Simulation summary

Ru3Co2Ag5 (R-3m) was studied in r²SCAN, where its density of states within about 0.2 eV of the Fermi level equals 0.712 states/eV per atom, its spin polarisation near the Fermi level equals -66.95 % and its largest spin moment on one atom equals 2.095 μB.
AlBi2GaN5Sc (Cm, #8) (fixed ScIn2AlGaN5 cell) was studied in SOGGA, where its density of states within about 0.2 eV of the Fermi level equals 0.141 states/eV per atom.
Within MS-PBEl, CaPtPd2 (P4/mmm) is found to have a density of states within about 0.2 eV of the Fermi level of 0.912 states/eV per atom and a mean Fermi velocity of 3.466 10⁵ m/s.
Ga5N4Sb (R3m, #160) (under biaxial strain of +0.5% in the (0001) plane) was studied in rev-vdW-DF2, where its density of states within about 0.2 eV of the Fermi level equals 0.134 states/eV per atom, its energy relative to the unstrained cell equals 0.656 meV/atom and its mean in-plane stress, positive in tension equals 1.505 GPa.
Within r²SCAN, Co7NiRh2 (P3m1, #156) (pressure: 20 GPa) is found to have a density of states within about 0.2 eV of the Fermi level of 0.711 states/eV per atom, a spin polarisation near the Fermi level of -54.44 % and a largest spin moment on one atom of 1.853 μB.
Co4Nb5W (P4/mmm, #123) (+1.5% uniaxial deformation along [001]) was studied in SOGGA, where its density of states within about 0.2 eV of the Fermi level equals 1.177 states/eV per atom, its energy relative to the unstrained cell equals 2.619 meV/atom and its uniaxial stress, positive in tension equals 3.723 GPa.
Within PBEsol, AgAl5Cu2Ni2 (C2/m, #12) (under biaxial strain of +1.2% in the (010) plane) is found to have a density of states within about 0.2 eV of the Fermi level of 0.291 states/eV per atom and a mean in-plane stress, positive in tension of 2.759 GPa.
Within r2SCAN+rVV10, hcp Fe (P6_3/mmc, #194) (uniaxial [1-100] strain of +3%, laterally clamped) is found to have a density of states within about 0.2 eV of the Fermi level of 1.171 states/eV per atom, a mean Fermi velocity of 3.648 10⁵ m/s, an energy relative to the unstrained cell of 15.61 meV/atom and a uniaxial stress, positive in tension of 16.39 GPa.
Within TM, N5Nb3V (Cm, #8) is found to have a density of states within about 0.2 eV of the Fermi level of 0.323 states/eV per atom.
Within r²SCAN, Co5In2Ni (R3m, #160) (under biaxial strain of -1% in the (10-10) plane) is found to have a density of states within about 0.2 eV of the Fermi level of 0.757 states/eV per atom, a spin polarisation near the Fermi level of -56.01 %, a largest spin moment on one atom of 2.141 μB, an energy relative to the unstrained cell of 0.489 meV/atom and a mean in-plane stress, positive in tension of -1.045 GPa.
Within LDA, Bi2NiZr6 (P-62m, #189) is found to have a density of states within about 0.2 eV of the Fermi level of 0.782 states/eV per atom.
Hf4MnRh3 (P4/mmm, #123) (uniaxial [110] strain of +2.4%, laterally clamped) was studied in r²SCAN, where its density of states within about 0.2 eV of the Fermi level equals 0.551 states/eV per atom and its uniaxial stress, positive in tension equals 6.093 GPa.
HfPd3 (Pm-3m, #221) was studied in PBEsol, where its density of states within about 0.2 eV of the Fermi level equals 0.236 states/eV per atom and its mean Fermi velocity equals 3.095 10⁵ m/s.
Within WC, C4NTa5 (R-3m, #166) is found to have a density of states within about 0.2 eV of the Fermi level of 0.309 states/eV per atom.
Within PBEsol, Al5ScTi4 (P4/mmm, #123) (fixed ScTi4In5 cell) (remark: doubtful) is found to have a density of states within about 0.2 eV of the Fermi level of 1.006 states/eV per atom and a largest spin moment on one atom of 0.297 μB.
Within rVV10, MnSe3Ta (P2_1/m, #11) (pressure: 4 GPa) is found to have a density of states within about 0.2 eV of the Fermi level of 0.483 states/eV per atom and a largest spin moment on one atom of 2.977 μB.
Al4CaPd2Si2Sr (C2, #5) was studied in optB88-vdW, where its density of states within about 0.2 eV of the Fermi level equals 0.280 states/eV per atom.
RuWO4 (Cmmm) was studied in PBEsol, where its density of states within about 0.2 eV of the Fermi level equals 0.464 states/eV per atom.
Within vdW-DF2, Co3Ge4Zr (Pm, #6) is found to have a density of states within about 0.2 eV of the Fermi level of 0.638 states/eV per atom.
Within vdW-DF, AuPd2Te6 (P-31m, #162) (under biaxial strain of +2.4% in the (0001) plane) is found to have a density of states within about 0.2 eV of the Fermi level of 0.543 states/eV per atom.
CaNNi (P4_2/mmc, #131) was studied in r2SCAN+rVV10, where its density of states within about 0.2 eV of the Fermi level equals 0.444 states/eV per atom.
In the lab, unstrained NpAl3 (Pm-3m) shows an ordered moment of 1.3 μB (polycrystal, for Np, neutron diffraction and 237Np Mössbauer spectroscopy). NpAl3 (Pm-3m) (+4.5% uniaxial strain along [110]) was studied in r²SCAN (remark: not the ground state), where its density of states within about 0.2 eV of the Fermi level equals 0.519 states/eV per atom, its mean Fermi velocity equals 5.035 10⁵ m/s, its spin polarisation near the Fermi level equals 11.59 %, its largest spin moment on one atom equals 3.668 μB, its energy relative to the unstrained cell equals -30.15 meV/atom and its uniaxial stress, positive in tension equals 4.252 GPa.
Within r²SCAN, Zr3Nb3Ir2 (Pmm2) (+1.12% shear strain between [100] and [001]) is found to have a density of states within about 0.2 eV of the Fermi level of 0.815 states/eV per atom, an energy relative to the unstrained cell of 0.310 meV/atom and a shear stress of 0.491 GPa.
Ba2BiN6Sc (P4/mmm, #123) was studied in MGGAC, where its density of states within about 0.2 eV of the Fermi level equals 1.042 states/eV per atom.